DFT results

Task: estimate the r2SCAN result for a (101̄2)-oriented surface of theta-Ni₂Si (P6₃/mmc, hexagonal) (spin polarization neglected).
Answer: E_surf 1.96 J m⁻²

Q: What does HSE06 give for β-Y2Si2O7 (C2/m)?
A: The average volume per atom is 13.0 Å^3/atom.
In the lab, it shows a volume of 12.91 Å³/atom (100 K, diffraction).

Q: What does r2SCAN give for NaTi₃O₂N₂ (R3̄m, rhombohedral)?
A: The average volume per atom is 10.0 Å^3/atom.

Q: What does the study of a defect (r2SCAN, against HSE06's band edges) give for nickel replacing copper in kesterite Li₂CuPS₄?
A: The ΔEf of the defect at midgap under optimal growth conditions for its formation is 0.84 eV.

Q: What does r2SCAN give for K₈W₃S₇ (R3̄, rhombohedral)?
A: The magnetic moment is 0.00 Bohr magnetons per atom.

Task: estimate the DD-RSH-CAM with spin-orbit coupling result for BaCaSi (P4/nmm).
Answer: calculated smallest vertical gap relative to the band gap Eg, both from DD-RSH-CAM 0.00 eV

Task: estimate the r2SCAN+rVV10 result for CuGe₁₀MoTe₈Se₄ (P3m1, trigonal) (remark: the magnetic order is undecided).
Answer: magnetic moment 0.00 Bohr magnetons per atom

Task: estimate the r2SCAN+rVV10 result for a (101̄1)-oriented surface of Ba₇Ga₃ (P6₃mc, hexagonal).
Answer: E_surf 0.46 J m⁻²

Q: What does r2SCAN give for the (041) surface of Mg2SnSeI4 (Cmcm) (remark: perhaps lowered by a distortion)?
A: The E_surf is 0.04 J m⁻².

Q: What does r2SCAN give for La8Sc7HfO24 (P-1)?
A: The shear modulus μ is 82 GPa and the Young modulus is 211 GPa.

Task: estimate the HSE06 result for InSnS₂Cl (Pnma, orthorhombic).
Answer: calculated minimum direct energy gap 2.10 eV and calculated fundamental gap including spin–orbit effects 2.04 eV

Q: What does r2SCAN give for LaW₂O₇ (I4/mmm, tetragonal)?
A: The compression modulus is 68 GPa.

Q: What does HSE06 give for NaBa₃SrSiS₄ (I4̄, tetragonal)?
A: The calculated band gap Eg is 2.06 eV.

Task: estimate the r2SCAN result for Nd₂ThPt₂ (R3̄, rhombohedral).
Answer: average volume per atom 26.6 Å^3/atom

Task: estimate the r2SCAN result for L12 FePd₃.
Answer: pressure coefficient of the highest zone-center phonon frequency 2.81 cm⁻¹ per GPa, mode Grüneisen parameter of the highest-frequency zone-center phonon 2.41, min. mode Gruneisen parameter at Γ (wavenumbers over 50 cm⁻¹) 2.41, bulk modulus from hydrostatic compression 187 GPa and maximum phonon frequency ω_max at the Gamma point (no NAC) 218 cm^-1

Task: estimate the r2SCAN result for a (110)-oriented surface of Sr₂FeMoO₆ (Fm3̄m, cubic).
Answer: E_surf 1.12 J m⁻²